Computed values

Nb3C2 [R3m, No. 160] by GGA-PBEsol => lowest Γ-point phonon frequency excluding acoustic modes (imaginary reported as negative) 120.4 cm^-1, phonon-limited in-plane resistivity ρ_ab at 300 K 28.89 uOhm cm, phonon-induced electrical resistivity in the c direction at 300 K 45.75 uOhm cm, electron-phonon coupling parameter 0.704, electron mean free path at 300 K 4.180 nm
Sn3Pb3Se2S4 [P1, No. 1] by r²SCAN+rVV10 => enthalpy of formation -0.54 eV atom⁻¹
ZnTi4SiC2 [P-6m2, No. 187] by rSCAN (remark: doubtful: it includes the strain energy of another functional's geometry) => enthalpy of formation -0.78 eV atom⁻¹
AlCuLaSi2 [I4mm, No. 107], with the lattice vectors of LaPtAlSi2 by r²SCAN => room-temperature resistivity 22.2 uOhm cm
Al2PtNi [Fm-3m, No. 225] by HSE => computed bandgap 0.00 eV
LaGa2 [I41/amd] by HSE => N(E) within ~0.2 eV of E_F 0.502 states/eV per atom
LiAg2AsSe4 [I-4, No. 82] by r²SCAN => m_e* 0.16 m_e
In3Se2S2 [C2/m], -3% biaxial strain in the (001) plane by r²SCAN => volume 23.1 Å³/atom
HfAs2O6F2 [P-3m1, No. 164], with the lattice vectors of HfP2O6F2 by HSE06+D3 => avg. NN distance r_NN 1.679 Å, average As-site bond length (4 nearest neighbors) 1.650 Å
Rb2CrCl4 [I4/mmm] by HSE => net spin moment 0.57 μB per atom
Ag2PbSe2 [I4/mmm, No. 139] by PET-OMat-S (machine-learned potential) => second-order elastic constant C44 4.60 GPa, ν (Hill average) 0.393, polycrystalline longitudinal sound velocity 2.912 km/s, aggregate shear-wave velocity V_S 1.223 km/s, θ_D from elastic constants 143.3 K
BN [F-43m], +1% uniaxial strain along [001] by GGA-PBEsol => lowest Γ-point phonon frequency excluding acoustic modes (imaginary reported as negative) 1035 cm^-1, ⟨ε_∞⟩ 4.639, static refractive index n(0) averaged over directions 2.154, optical anisotropy Δn (n_e − n_o) 0.013; vs experiment: unstrained BN (cubic (zincblende), F-43m): refractive index = 2.117 (at 589 nm, 300 K); unstrained BN (cubic, F-43m): electronic permittivity = 4.5 (300 K); unstrained BN (hexagonal layered (hBN), P63/mmc): size of the birefringence = 0.9 (single crystal, at 250 nm, optically negative, imaging spectroscopic ellipsometry)
Pd2ZrSr [P4/mmm, No. 123], -0.5% equibiaxial strain in (001) by rMS-RPBEl => volume 22.3 Å³/atom
Ti2Ta3CN4 [P3m1, No. 156] by r²SCAN => crystallographic density D_x 11.10 g cm⁻³, avg. NN distance r_NN 2.191 Å, cell parameter a 2.948 Å, unit-cell edge length c 14.04 Å, average Ti-site bond length (6 nearest neighbors) 2.199 Å
Heusler Rh2MnGe [Fm-3m, No. 225] by HSE => computed bandgap 0.00 eV
Zn2HgTeSe2 [Imm2, No. 44] by GW (G₀W₀@r²SCAN) => computed bandgap 0.88 eV
Na3TeH [Pm-3m] by r²SCAN+rVV10 => volume 20.7 Å³/atom
MgZnPb2Br8 [C2/m], -3% uniaxial strain along [010] by HLE17 => computed E_g (direct) 3.632 eV
BiVO4 [Pbcn] by r²SCAN => cell parameter a 5.023 Å, cell parameter along the b axis 11.98 Å, unit-cell edge length c 5.307 Å, crystallographic density D_x 6.739 g cm⁻³, avg. NN distance r_NN 1.820 Å; vs experiment: a = 5.05, b = 12.011, c = 5.319 Å (diffraction, on the paper's own axes), density = 6.57 g/cm³ (pucherite, calculated from X-ray cell)
BaZrF6 (barium hexafluorozirconate) [Cmme, No. 67], +3% (001) biaxial strain, out-of-plane dimension fixed by GGA-PBEsol (remark: without LO-TO splitting) => highest-frequency Γ mode without LO–TO splitting 526 cm^-1
Co4TiGe3 [I4/mmm, No. 139] by r²SCAN (remark: doubtful) => bulk modulus K 184 GPa
AuFeF6 [R-3, No. 148] by r²SCAN => enthalpy of formation -1.81 eV atom⁻¹
AlCuPdIr [F-43m, No. 216] by GGA-PBEsol => N(E) within ~0.2 eV of E_F 0.377 states/eV per atom, avg. Fermi velocity v_F 5.411 10⁵ m/s
ZnCd2PbSe4 [Pm, No. 6], -2.4% equibiaxial strain in (001) by GGA-PBEsol => computed E_g (direct) 1.218 eV